First-principles data

We ran sX-LDA on tetragonal RbMg<sub>4</sub>P<sub>2</sub>As in P4/mmm and found that its theoretical smallest direct gap is 1.697 eV.

When InAl3P2As2 in R3m (+1% biaxial strain in the (0001) plane) is calculated with HSE06, the theoretical smallest direct gap is 2.401 eV, the energy relative to the unstrained cell is 2.398 meV/atom and the mean in-plane stress, positive in tension is 1.650 GPa.

We ran r2SCAN on monoclinic IrSbP in P2<sub>1</sub>/c (+1.5% (001) biaxial strain) and found that its theoretical smallest direct gap is 1.088 eV.

We ran PBEsol on trigonal LuInAl<sub>2</sub>O<sub>6</sub> in P-3m1 and found that its theoretical smallest direct gap is 2.845 eV.

We ran LDA (VWN) on trigonal Sn<sub>2</sub>TiS<sub>2</sub>Se<sub>4</sub> in P-3m1 (remark: doubtful: the gap is so narrow that the bands may be crossed or inverted) and found that its theoretical smallest direct gap is 0.125 eV.

When tetragonal magnesium boron nitride in P4/mmm (-1.5% (001) biaxial strain) is calculated with r2SCAN0, the theoretical smallest direct gap is 2.702 eV, the energy relative to the unstrained cell is 5.078 meV/atom and the mean in-plane stress, positive in tension is -5.068 GPa.

When orthorhombic antimony(V) oxide in Fdd2 (+2% (001) biaxial strain) is calculated with r2SCAN+D3(BJ)-ATM, the theoretical smallest direct gap is 1.584 eV.

When trigonal In<sub>5</sub>GaAs<sub>6</sub> in P31m (using the In<sub>5</sub>GaP<sub>6</sub> cell parameters) is calculated with HSE06, the theoretical smallest direct gap is 1.105 eV.

When rhombohedral BeCd<sub>2</sub>ZnTe<sub>4</sub> in R3m is calculated with PBE0+SOC, the theoretical smallest direct gap is 2.217 eV.

When rhombohedral cesium tribromide in R-3m is calculated with HISS, the theoretical smallest direct gap is 4.049 eV.

We ran DSH on monoclinic arsenic sulfoiodide in C2/m and found that its theoretical smallest direct gap is 2.252 eV.

When Sc7GaN8 in Cmmm is calculated with r2SCAN+rVV10, the theoretical smallest direct gap is 0.653 eV.

We ran OFR2 on trigonal Cd<sub>3</sub>Zn<sub>3</sub>S<sub>4</sub>Te<sub>2</sub> in P3m1 and found that its theoretical smallest direct gap is 0.633 eV.

We ran HSE06 on rhombohedral LuIrF<sub>6</sub> in R-3 and found that its theoretical smallest direct gap is 4.588 eV.

When ZnTe (P63mc) is measured, the band gap is 2.3 eV (nanostructure, micro-photoluminescence of single nanowires at room temperature). When wurtzite zinc telluride ([11-20]–[0001] shear strain: +2.4%) is calculated with HSE06, the theoretical smallest direct gap is 2.243 eV.

We ran HSE06 on wolframite-type ScTaO4 in P2/c (-2% uniaxial strain along [010]) and found that its theoretical smallest direct gap is 5.801 eV, its energy relative to the unstrained cell is 2.715 meV/atom and its uniaxial stress, positive in tension is -3.741 GPa.